First-principles data

monoclinic indium germanate, ε_[001] = -0.5%, uniaxial by PET-OMat-S (machine-learned potential) → V/N 13 Å³ per atom [experiment: unstrained In2Ge2O7 (C2/m): volume = 12.73 Å³/atom (300 K, diffraction)]
trigonal Pd5CuSn6 (P-3m1) by MS2 → V/N 19 Å³ per atom
monoclinic ordered Sn0.5GeSi1.5N4 (Pm), ε_[100] = -2%, uniaxial by PBEsol → V/N 12 Å³ per atom
orthorhombic EuY2Ni (Pnma) by PBE+U → V/N 28 Å³ per atom
trigonal MgSiAs2 (magnesium silicon arsenide) (P3m1) by PBEsol+D3 → V/N 23 Å³ per atom
TaOTe (Pmn21), at 7.5 GPa by PBEsol → V/N 17 Å³ per atom
monoclinic SnSi2Ge3 (Cm), Cm ordering, 44% unlike pairs by PET-MAD-S 1.6 (machine-learned potential) → V/N 24 Å³ per atom
tetragonal TaAs2 (tantalum diarsenide) (I4/mmm) by PBE → V/N 17 Å³ per atom
orthorhombic BaNiSTe (Pmm2) by PBE → V/N 26 Å³ per atom
orthorhombic ordered Ta0.5Nb0.5N (Pmma), ε_[010] = -0.5%, uniaxial by PET-OMat-S (machine-learned potential) → V/N 11 Å³ per atom
gamma-nickel orthosilicate by PBEsol → V/N 9 Å³ per atom [experiment: volume = 9.30 Å³/atom (293 K, diffraction)]
InGa2As3 (Imm2), at 1 GPa by PBEsol → V/N 24 Å³ per atom
HfMoO5 (Pm), +1.5% uniaxial strain along [100] by PET-OMAD-S+D3(BJ) (machine-learned potential) → V/N 13 Å³ per atom
monoclinic ordered Hf0.5Ti0.5TaO4 (Pm), pressure: 8 GPa by PBEsol → V/N 11 Å³ per atom
Zn4Se3Te (P3m1) by PBE → V/N 25 Å³ per atom
monoclinic In2AsAlN4 (Pm) by TPSS (remark: doubtful: this method may have relaxed the cell to another structure than the given one) → V/N 14 Å³ per atom
tetragonal NaBiNb2O6 (P4mm) by MACE-MPA-0 (machine-learned potential) → V/N 14 Å³ per atom
rhombohedral antimony by LDA → V/N 30 Å³ per atom [experiment: volume = 29.96 Å³/atom (4 K, diffraction)]
monoclinic K2Sn2Se5 (C2/c) by PET-OMat-S (machine-learned potential) → V/N 32 Å³ per atom
Ni4SiGe3 (Pmn21), +2% uniaxial strain along [001] by LDA → V/N 13 Å³ per atom
trigonal HfNbAlC (P-3m1), ε_[0001] = +3%, uniaxial by PBE → V/N 16 Å³ per atom
rhombohedral ScZnAlO4 (R3m), (0001)-plane biaxial strain: -1% by PET-MAD-S 1.6 (machine-learned potential) → V/N 11 Å³ per atom
monoclinic ordered WS1.5Se0.5 (P21/m) by PBE+D3(BJ) → V/N 18 Å³ per atom
orthorhombic B4N3P (Pmm2) by PBE+D3(BJ) → V/N 11 Å³ per atom